Calculations on molybdenum boron carbide (Cmcm) with vdW-DF-cx yield a unit-cell parameter a of 3.086 Å, a unit cell dimension b of 17.399 Å and a lattice constant c of 3.059 Å.

Calculations on K2Zn(CN)4 (Fd-3m) with r2SCAN+D4 yield a C33 of 28.0 GPa, a C44 of 3.3 GPa and a C66 of 3.3 GPa.

With B3LYP, we obtain for cubic Laves phase Pt2La a magnetic moment per atom of 0.00 μB per atom.

In experiments on AgCl (Fm-3m), the Debye temperature is 183 K (298 K, calorimetric, room temperature fit). Calculations on rock-salt AgCl (Fm-3m) with B3LYP yield a θ_Debye of 144 K.

Experiment gives SrO (Fm-3m) a bulk modulus of 91 GPa (NaCl type, mean cation polyhedral modulus, equals crystal's by symmetry). With r²SCAN, we obtain for rock salt strontium monoxide (Fm-3m) a bulk modulus B_0 of 94 GPa.

Calculations on PbLi2GeS4 (I-42m) with r2SCAN+rVV10, corrected for spin-orbit coupling yield a formation enthalpy of -0.92 eV/atom.

Experiment gives Co2Zr (Fd-3m) a = 6.96 Å (polycrystal, X-ray diffraction at room temperature). Calculations on cubic Laves phase Co2Zr with LAK yield a unit-cell parameter a of 7.130 Å.

In the lab, MnAs (P63/mmc) shows a = 3.71, c = 5.69 Å (NiAs type). With r2SCANh, we obtain for α-manganese monoarsenide (P63/mmc) a unit-cell parameter a of 3.785 Å and a lattice constant c of 5.921 Å.

In experiments on LaScO3 (Pnma), the band gap is 6.0 eV (onset of optical conductivity). Calculations on orthorhombic LaScO3 (Pnma) with GGA-PBE yield a theoretical bandgap of 3.92 eV.

With revPBE+D3, we obtain for gallium chloride (C2/m) a unit-cell parameter a of 11.976 Å, a unit cell dimension b of 6.884 Å, a lattice constant c of 6.988 Å and an interaxial angle β of 125.44 °.

Calculations on VMg2BiO6 (Pnma) with r2SCANh yield a cell volume per atom of 13.1 Å^3/atom.

In experiments on GdFeO3 (Pnma), a = 5.609, b = 7.669, c = 5.349 Å (diffraction, on the paper's own axes). With HSE, we obtain for gadolinium ferrite (Pnma) a unit-cell parameter a of 5.607 Å, a unit cell dimension b of 7.670 Å and a lattice constant c of 5.341 Å.

In the lab, ScCl3 (R-3) shows a volume of 26.11 Å³/atom (293 K, diffraction). Calculations on ScCl3 (R-3) with PBE+D3 yield a cell volume per atom of 25.8 Å^3/atom.

Experiment gives SmCrO3 (Pnma) a = 3.812 Å (perovskite, cubic or pseudocubic perovskite cell, on the paper's own axes). Calculations on samarium orthochromite (Pnma) with GGA-PBEsol yield a unit-cell parameter a of 5.498 Å, a unit cell dimension b of 7.575 Å and a lattice constant c of 5.290 Å.

Experimentally, ZnFe2O4 (Fd-3m) has a bulk modulus of 182.4 GPa (from ultrasonic elastic constants of Li et al.). Calculations on spinel ZnFe2O4 (Fd-3m) with PBE0 yield a bulk modulus B_0 of 187 GPa.

With BLYP, we obtain for AlB2-type yttrium diboride a formation enthalpy of -0.54 eV/atom.

Measurements on CaIrO3 (Cmcm) find a saturation moment per atom of 0.008 μB (polycrystal, 5 K, SQUID magnetometry). With revTPSS, we obtain for calcium iridate (Cmcm) (remark: in its own antiferromagnetic order) a magnetic moment per atom of 0.00 μB per atom.

Calculations on barium manganese arsenide (I4/mmm) with PBE+U yield a cell volume per atom of 25.1 Å^3/atom.

Measurements on FeAl2O4 (Fd-3m) find a volume of 9.69 Å³/atom (diffraction). With BEEF-vdW, we obtain for hercynite (ferrous aluminate) a cell volume per atom of 10.0 Å^3/atom.

With vdW-DF3-opt2, we obtain for zirconium silicon sulfide (P4/nmm) a modulus of elasticity in shear (isotropic) of 94.9 GPa, an effective isotropic Young modulus Y of 231 GPa, an effective isotropic Poisson ratio of 0.216, a C11 of 263 GPa, a C12 of 76.3 GPa and a C13 of 79.4 GPa.

With MS2, we obtain for tungsten tetrachloride oxide (I4) a theoretical bandgap of 2.11 eV.

Calculations on titanic chloride (P21/c) with GGA-PBEsol yield a formation enthalpy of -1.62 eV/atom.

With r²SCAN, we obtain for NdScO3 (Pnma) a high-frequency dielectric constant of 4.53.

Calculations on Cs2AgVS4 (Fddd) (on the r2SCAN+rVV10 structure) with r2SCAN0 yield a theoretical bandgap of 3.31 eV.